Computed values

We ran EV93 on HgMgTe₂ (I4̄2d, No. 122) (at p = 3 GPa) and found that its average electronic part of the relative permittivity is 7.556 and its directionally averaged long-wavelength refractive index is 2.749.
We ran mBEEF on Ga₄HgSb₄Te (R3m, No. 160) (remark: doubtful: it includes the strain energy of another functional's geometry) and found that its formation energy from the elements is -0.20 eV per atom.
When Sc3InY2N6 (P3m1) is calculated with PET-OMAD-S (machine-learned potential) (remark: without LO-TO splitting), the highest phonon wavenumber at q = 0 (without LO–TO splitting) is 618 cm⁻¹.
When CaCN₂ (R3̄m, No. 166) is calculated with RPA@r2SCAN, the formation energy from the elements is -0.91 eV per atom. When it is measured, the formation enthalpy is -352 kJ/mol, or -0.912 eV/atom (298 K).
We ran HISS+SOC on Mo2N (Pnnm) and found that its calculated band gap is 0.00 eV. In the lab, Mo2N (phase not stated) shows a band gap of 0 eV (a metal, no gap).
We ran PET-OMAD-S (machine-learned potential) on Sr2Lu2AgAuS6 (Amm2) and found that its volume is 21.6 A^3/atom.
When InLuOSe₂ (P4/nmm, No. 129) is calculated with mTASK (remark: doubtful), the hole conductivity effective mass (directional harmonic mean) is 0.960 mₑ.
When HSbS2 (C2/m) (+0.8% biaxial strain in the (010) plane) is calculated with PBEsol+D3(BJ), the calculated band gap is 0.88 eV.
When GaCo₂Y₂ (Immm, No. 71) is calculated with MACE-MPA-0 (machine-learned potential), the volume is 18.4 A^3/atom.
When Hg₂Be₃Se₃Te₂ (Cm, No. 8) is calculated with hybrid DFT (HSE06), the m_e* is 0.17 mₑ.
We ran r2SCAN+D3(BJ) on In₃Se₂S₂ (C2/m, No. 12) (-1.5% equibiaxial strain in (001)) and found that its volume is 23.0 A^3/atom.
We ran hybrid DFT (HSE06) on HfCa₄Ba₂O₈ (I4/mmm, No. 139) and found that its volume is 17.0 A^3/atom.
When Au₃Na₂KP₂ (R3̄m, No. 166) is calculated with revPBE0, the volume is 24.5 A^3/atom.
We ran rigid-ion Morse (force field) on anatase TiO₂ and found that its volume is 11.4 A^3/atom. When it is measured, the volume is 11.37 Å³/atom (298 K, diffraction).
When Ti₂HfSiC₄ (P3m1, No. 156) (+0.8% equibiaxial strain in (0001)) is calculated with TM, the calculated minimum vertical band gap is 0.953 eV.
When Al₃Pt (Pm3̄m, No. 221) is calculated with TPSS, the formation energy from the elements is -0.45 eV per atom.
When Sn6Si3Ge (R3m) (at 4.5 GPa) is calculated with DFT (r2SCAN), the volume is 27.1 A^3/atom.
When zinc-blende GaN (F-43m) is calculated with PET-OMat-S (machine-learned potential), the volume is 11.8 A^3/atom. When GaN (P63mc) is measured, the volume is 11.52 Å³/atom (diffraction).
We ran DFT (r2SCAN) on Sr2Cu2CoO2S2 (I4/mmm) (remark: doubtful: the run may have ended in a false, metastable or unconverged electronic or spin state) and found that its formation energy from the elements is -1.55 eV per atom.
We ran DFT (r2SCAN) on InZr₂Mg (Fmmm, No. 69) (remark: doubtful: the cell and its end members may not have kept one structure) and found that its energy relative to the composition-weighted average of MgZr₃ and MgIn₃ in their I4/mmm forms is -238.0 meV per atom.
We ran WC on W₄TiHf (F4̄3m, No. 216) and found that its calculated band gap is 0.00 eV.
When CuNiRhZr (Pmmm, No. 47) is calculated with HSEsol, the frequency of the lowest Γ-point optical mode (negative values denote imaginary frequencies) is 152.7 cm⁻¹.
We ran SG4 on GeSi6C (P3m1) and found that its electronic density of states near the Fermi level (within about 0.2 eV) is 0.115 states/eV per atom.
We ran PET-OMAD-S+D3(BJ) (machine-learned potential) on As4S5 (P21) and found that its frequency of the lowest Γ-point optical mode (negative values denote imaginary frequencies) is 34.54 cm⁻¹.